Computed values

Compound; Symmetry; Case; lab value; Functional; Remark; Result
PdPt3; Pm-3m; -; -; PBEsol; doubtful; "density of states within about 0.4 eV of the Fermi level 1.497 states/eV per atom; energy of mixing from Pd and Pt in the Fm-3m structure -24.95 meV/atom"
cubic double perovskite Sr2ScTaO6; -; -; -; PBEsol; -; "mean electronic relative permittivity 4.744; long-wavelength refractive index (mean over directions) 2.178; birefringence (extraordinary less ordinary index) 0.000"
triclinic Al6 Ga4 In1 N12 Sc1; P1, No. 1; -; -; HSE03; -; calculated band gap 3.73 eV
trigonal Cd2 Te3 Zn1; P3m1, No. 156; (11-20) facet, 4.5 Å film; -; PBEsol; -; "mean distance to the nearest neighbour 2.647 Å; distance between the film's outermost nuclei 2.902 Å; shortest distance between two atoms 2.554 Å"
Ga4AlP5; Imm2; (010) surface, 9.7 Å film; -; SCAN; -; electron affinity 4.47 eV
tetragonal Ga4 N1 P3; P-4m2, No. 115; neutral P vacancy defect (site 1 of 2), 32-atom cell, from the pure elements; -; PET-OMat-S (machine-learned potential); -; defect formation energy 2.74 eV
triclinic Ag1 Bi3 Na2 S6; P-1, No. 2; neutral Ag-on-Na antisite, 24-atom cell, from the pure elements; -; PBE; -; defect formation energy 2.15 eV
Ga1 N1; -; -; formation enthalpy = -100 kJ/mol; PBE; -; energy of formation -0.47 eV/atom
ferroelectric LiNbO3; R3c; (11-20) surface, 5.2 Å film; LiNbO3 (R3c): electron affinity = 1.5 eV; HSE06@PBE; -; electron affinity 2.70 eV
trigonal Al1 As3 In2; P3m1, No. 156; Sn atom occupying an Al lattice site, 1 in 4; -; PBE; -; "lattice constant a 4.319 Å; lattice constant c 10.50 Å; mean distance from the doped site to its 4 nearest neighbours 2.744 Å; change in volume per atom 2.961 %"
α-cristobalite SiO2; P43212; Sb substituting for Si, 1 in 8; -; PBEsol; -; "net spin moment of the cell 1 μB; largest spin moment on one atom 0.212 μB"
Al1 I2 Pd5; -; Te atom occupying an I lattice site in a sheet, 1 in 8; -; r2SCAN; doubtful; density of states within about 0.4 eV of the Fermi level 0.404 states/eV per atom